Computed values

Within PBEsol, a Br substitutional on S in tetragonal HgFeC4N4S4 (I-4) (site fraction 1/8) is found to have a ΔE_sub of 1.11 eV. Within HSE06, Ge substituting for As (site 2 of 6) in InAl2As3 (P3m1) (1 in 24) is found to have a calculated largest E_g near the Fermi energy of 1.506 eV and a calculated gap between the highest occupied and lowest unoccupied levels of 0.000 eV. monoclinic Au2Ag2Ga (C2/c) was studied in WC, where its density of states within about 0.4 eV of the Fermi energy equals 0.297 states/eV per atom. Within r²SCAN+SOC, the orthorhombic NbPtSi(010) surface (Pnma) (5.7-Å-thick slab) is found to have a density of states within about 0.2 eV of the Fermi energy of 0.763 states/eV per atom. Within r²SCAN+D3(BJ), ZrS3 (P21/m) is found to have a heat of formation of -1.52 eV per atom. Experiment gives ZrS3 (P21/m) a formation enthalpy of -619.8 kJ/mol (powder, assessed value from Chemical Thermodynamics of Zirconium). the orthorhombic La2CoPtGe4(010) surface (Amm2) (4.3-Å-thick slab) was studied in r2SCAN, where its density of states within about 0.2 eV of the Fermi energy equals 0.563 states/eV per atom. A Fe substitutional on Zn (site 4 of 4) in trigonal HgZn2Se3 (P3m1) (site fraction 1/12) was studied in HSE06 (remark: doubtful), where its calculated largest E_g near the Fermi energy equals 0.602 eV. Within HISS, the monoclinic InAlSe2(010) surface (Cc) (13.0-Å-thick slab) is found to have a CBM depth below vacuum of 3.66 eV. A neutral missing Co atom in rhombohedral TiCoPtGa (R3m) (32 atoms/cell) was studied in PBEsol+DMFT, where its long-time d-shell moment in the paramagnet (maximum over sites) equals 1.293 Bohr magnetons and its maximum equal-time d-shell moment equals 1.685 Bohr magnetons. Within r2SCAN, monoclinic Hf3TiTa4Cr4 (P2/m) is found to have a density of 12.62 g/cm^3, an average nearest-neighbor distance of 2.654 Å, an a-axis lattice constant of 5.596 Å, a length of lattice vector b of 4.970 Å, a c of 7.167 Å and an angle between the a and c axes of the conventional cell of 90.21 degrees. Within PBEsol, the tetragonal LiGaO2(110) surface (I-42d) (9.5-Å-thick slab) is found to have an ionization potential (IP) of 6.29 eV. Within HSE06+D3(BJ), a Si substitutional on C (site 2 of 2) in orthorhombic C3N (Cmmm) (site fraction 1/24) (remark: doubtful: the cell isn't fully relaxed) is found to have a calculated gap between the highest occupied and lowest unoccupied levels of 0.185 eV. Within r²SCAN+D3(BJ), the orthorhombic CuSbS(010) surface (Pnma) (5.9-Å-thick slab) is found to have a specific surface energy of 0.58 J/m^2. A (0001) thin film of Ti4In3 (film thickness ca. 12 Å, {0001} surface in the underlying hexagonal setting, Mg substitution at the outermost In positions) was studied in HSE06 (remark: doubtful), where its vacuum work function equals 4.02 eV. Al substituting for Zn in SrLa3Zn2 (P4/mmm) (1 in 8) was studied in HSE06 (remark: doubtful: it includes the strain energy of another functional's geometry), where its ΔE_sub equals -0.26 eV. the rhombohedral InSnBr3(11-20) surface (R3c) (4.0-Å-thick slab) was studied in HSE06, where its ionization potential (IP) equals 6.17 eV. the tetragonal La4AgIn(110) surface (P4/mmm) (8.3-Å-thick slab) was studied in HSEsol, where its vacuum work function equals 3.08 eV. the tetragonal NpAs2(100) surface (P4/nmm) (5.9-Å-thick slab) was studied in PBEsol, where its density of states within about 0.2 eV of the Fermi energy equals 2.586 states/eV per atom, its spin polarization P close to the Fermi level equals 72.71 % and its largest on-site spin moment equals 3.186 Bohr magnetons. A freestanding sheet of monoclinic Ge3AsP2 (C2/m) (2L) was studied in rVV10, where its ionization potential (IP) equals 5.21 eV. Within PBEsol, a Cl substitutional on F in a sheet of AcFBrI (site fraction 1/9) is found to have a CBM depth below vacuum of 3.09 eV. The (11-20) surface of BaAgSi (P63/mmc) (4.4 Å film) was studied in PBEsol, where its specific surface energy equals 0.83 J/m^2. cubic NbMo3 (Fm-3m) was studied in PBEsol, where its density of states within about 0.2 eV of the Fermi energy equals 0.528 states/eV per atom, its mean Fermi velocity ⟨v_F⟩ equals 6.822 10⁵ m/s, its G_H equals 111.2 GPa, its Young's modulus E in the Hill approximation equals 291.4 GPa, its second-order elastic constant C11 equals 461.0 GPa and its second-order elastic constant C12 equals 153.0 GPa. The (100) surface of Hf2Ti2BiSb (I4mm) (4.0 Å film) was studied in r²SCAN+SOC, where its vacuum work function equals 3.65 eV. Within optPBE-vdW, the rhombohedral BaAuZnIn(11-20) surface (R3m) (11.4-Å-thick slab) (remark: doubtful) is found to have a density of states within about 0.2 eV of the Fermi energy of 0.545 states/eV per atom.